First-principles data

According to LDA, ZrS2 [R-3m] (remark: without LO-TO splitting) has a highest zone-center phonon frequency of 354 cm⁻¹. Experimentally, ZrS2 (P-3m1) has a highest zone-centre phonon of 335 cm⁻¹ (Raman at room temperature).
According to r²SCAN+D3(BJ), BaPtSO6 [P312] (remark: without LO-TO splitting) has a highest zone-center phonon frequency of 749 cm⁻¹.
At the PBEsol level, In4AlP4As [Imm2] (+3% biaxial strain in the (010) plane, other dimensions held) (remark: without LO-TO splitting) shows a highest zone-center phonon frequency of 365 cm⁻¹.
According to r²SCAN+SOC, Sc3Zn2Sn [P4/mmm] has a formation energy of -0.48 eV per atom.
At the r2SCAN level, SnPbGe3Si3 [Pm] (+2% biaxial strain in the (001) plane) shows a lattice constant a of 5.991 Å, a lattice constant b of 4.203 Å, a lattice constant c of 8.169 Å, a density of 5.070 g/cm³, a mean distance to the nearest neighbour of 2.489 Å and a shortest distance from Pb to its first shell of neighbours of 2.696 Å.
According to r²SCAN+rVV10+SOC, K2ThBr6 [P-31m] (+1% uniaxial strain along [11-20]) has a volume of 39.5 Å³ per atom.
At the r2SCAN level, MgCd4S3Te2 [I-4m2] shows a mean electron effective mass of 0.16 electron masses.
At the PBEsol level, Cr8Al3B [P422] (on the lattice of W8Al3B) shows a calculated band gap of 0.00 eV.